Calculated properties

| Crystal | Symmetry | System | Functional | Remark | Result | measured |
|---|---|---|---|---|---|---|
| Co3IrGe4 | C2/m | - | DFT (LDA) | - | DOS within ~0.2 eV of E_F 0.553 states/eV per atom | - |
| CsSrH3 | Pm-3m, #221 | - | GW (G0W0 from PBE) | - | calculated lowest direct band-gap energy E_dir 4.878 eV | - |
| Mn3Cu | Pmmn, #59 | [001] axis strained uniaxially by -0.75% | PBEsol+DMFT | - | largest screened d-shell local moment in the paramagnetic phase 1.007 Bohr magnetons; maximum instantaneous local moment of a d shell 2.309 Bohr magnetons; effective mass enhancement 2.109 | - |
| KInBa2Br6 | R3, #146 | - | PET-OMAD-S (machine-learned potential) | without LO-TO splitting | highest optical phonon frequency at Γ 130 cm⁻¹ | - |
| Ni3CuInBi | P3m1, #156 | - | DFT (LDA) | - | calculated band gap E_g 0.00 eV | - |
| NaClF | I4/mmm | - | SevenNet-0 (machine-learned potential) | - | mean atomic volume 18.6 Å3/atom | - |
| YCoGa5 | P4/mmm | on the lattice of UCoGa5 | HISS | - | calculated band gap E_g 0.00 eV | unstrained YCoGa5 (P4/mmm): band gap = 0 eV (a metal, no gap) |
| TaWTi2C4 | C2/m | - | DFT (r2SCAN) | - | mean atomic volume 10.4 Å3/atom | - |
| Zn2In2GaGe | P-1, #2 | P-1 chemical order, 67% hetero-pairs | hybrid DFT (HSE06) | doubtful: it includes the strain energy of another functional's geometry | ΔE relative to the P1 configuration 6.182 meV atom⁻¹ | - |
| CaS2C2O6Br6 | R-3 | - | PBEsol+D3(BJ) | doubtful: it includes the strain energy of another functional's geometry | formation energy -1.09 eV atom⁻¹ | - |
| Ni3ZnAg2Cu9 | Cm, #8 | - | hybrid DFT (HSE06) | - | DOS within ~0.4 eV of E_F 0.340 states/eV per atom | - |
| La4RhLi3 | Pmm2, #25 | - | PBEsol+DMFT | - | largest screened d-shell local moment in the paramagnetic phase 0.023 Bohr magnetons; maximum instantaneous local moment of a d shell 1.189 Bohr magnetons; effective mass enhancement 1.006 | - |
| C2H6Hg | P21/c | - | r²SCAN+D3(BJ) | - | mean atomic volume 10.6 Å3/atom | - |
| HgIn2PbI3Cl | P1, #1 | P1 chemical order, 40% hetero-pairs | MACE-MPA-0 (machine-learned potential) | - | mean atomic volume 40.5 Å3/atom | - |
| PtV2SnS8 | P2/m, #10 | - | HISS | - | net magnetization 0.18 μ_B/atom | - |
| C6H15N3O7 | P21, #4 | pressurized to 2 GPa | HISS | - | calculated band gap E_g 6.23 eV | - |
| Ti6CrMn5 | Cmmm | - | DFT (PBEsol) | - | v_L (polycrystal) 6.210 km/s; polycrystalline transverse sound velocity 3.087 km/s; θ_D from the mean sound velocity 440.1 K | - |
| YSCl | Pmmn | - | HSE06+D3 | - | calculated lowest direct band-gap energy E_dir 3.959 eV | - |
| CsCr5Se8 | C2/m, #12 | - | PET-OMat-S (machine-learned potential) | - | mean atomic volume 22.6 Å3/atom | - |
| HfTi2Cr2N5 | R3m, #160 | R3m chemical order, 30% hetero-pairs | DFT (r2SCAN) | not the ground state | net magnetization 0.51 μ_B/atom | - |
| PbHfO3 | P4mm, #99 | - | DFT (r2SCAN) | doubtful | mean atomic volume 14.1 Å3/atom | PbHfO3 (Pbam): volume = 14.10 Å³/atom (100 K, diffraction) |
| hexagonal Mn3Ga | - | - | HSE12s | - | calculated band gap E_g 0.00 eV | Mn3Ga (tetragonal DO22, I4/mmm): band gap = 0 eV (a metal, no gap) |
| MnPd | P4/mmm, #123 | pressurized to 12 GPa | WC | not the ground state | net magnetization 2.14 μ_B/atom | - |
| Zr2CoZn | P4/mmm | on the lattice of Ti2CoZn | DFT (PBEsol) | - | DOS within ~0.2 eV of E_F 0.777 states/eV per atom; average electron speed at the Fermi level 3.265 10⁵ m/s | - |
| B3 BeS | - | under biaxial strain of +1% in the (001) plane | DFT (r2SCAN) | - | calculated lowest direct band-gap energy E_dir 6.193 eV | - |
| Ta4As5 | I4/m, #87 | - | SOGGA | - | DOS within ~0.2 eV of E_F 0.503 states/eV per atom | - |
| NbWCo3 | Cc, #9 | - | PET-OMat-S (machine-learned potential) | - | lowest ω_opt(Γ) (< 0 if imaginary) 70.74 cm⁻¹ | - |
| SrAl2SnO6 | P-3m1 | - | rev-vdW-DF2 | - | elastic stiffness constant C33 279.4 GPa; elastic stiffness constant C44 93.07 GPa; Hill-averaged Poisson ratio 0.335 | - |
| Sr2ZnO3 | P-3m1 | - | DD-r²SCANH | - | calculated lowest direct band-gap energy E_dir 5.033 eV | - |
| CaAgBr4 | I4/mcm | - | SevenNet-l3i5 (machine-learned potential) | - | elastic stiffness constant C44 4.59 GPa; Hill-averaged Poisson ratio 0.398; v_L (polycrystal) 2.815 km/s; polycrystalline transverse sound velocity 1.157 km/s; θ_D from the mean sound velocity 125.4 K | - |
| Ba2Al2O5 | P4/mmm, #123 | pressurized to 10 GPa | hybrid DFT (HSE06) | doubtful: two programs disagree under PBEsol | calculated band gap E_g 2.66 eV | - |
| ordered Al0.5Ga0.5N | P3m1, #156 | - | hybrid DFT (HSE06) | - | mean atomic volume 8.8 Å3/atom | - |